crystal	symmetry	case	method	remark	calculated band gap [eV]	observed
orthorhombic Cd3TeS2	Cmc2_1	+3.6% strain along [100], no Poisson relaxation	WC	-	0.69	-
rhombohedral Li2TaOsO6	R3	(0001) in-plane biaxial strain of +2.4%, no out-of-plane cell relaxation	LDA	-	0.00	-
monoclinic In4GaScN6	Cm	-	r²SCAN	-	1.25	-
TlKPb2I6	P4/mmm	-	HSE06	-	1.95	-
trigonal ZrSiC2	P3m1	-	HSE06	-	1.32	-
hexagonal TiMo3S8	P-6m2	(0001) in-plane biaxial strain of -3%, no out-of-plane cell relaxation	rev-vdW-DF2	-	0.00	-
SbPbPO6	P312	-	PBE	-	2.51	-
monoclinic ordered ScSbS1.5Te1.5	C2/m	-	HSE06	doubtful: the step to a band edge, which was taken from another method's bands, may not hold here	0.79	-
trigonal Ti2VCu3	P3m1	at 2 GPa	WC	-	0.00	-
monoclinic Ti3VO8	Cm	-	LDA	-	0.00	-
TiMo2PtS8	P3m1	+1% biaxial strain in the (0001) plane	optB88-vdW	-	0.00	-
trigonal CoNi2Si6	P-3m1	biaxially strained by +1.5% in the (0001) plane	PBE	-	0.00	-
2H-WSSe	P6_3mc	-	PBE+D3(BJ)	-	0.81	WSSe (P3m1): optical gap 1.9 eV (film, 1 layer, 0 K, photoluminescence)
In3GaSe3S	-	sheet	HSE06	-	2.29	-
demicheleite-(Br) (BiSBr)	-	-	HSE06@PBE	-	2.57	optical gap 1.96 eV (optical absorption)
monoclinic Y2C2N4O	C2/c	biaxially strained by +1% in the (001) plane	HSE06@PBE	-	4.82	-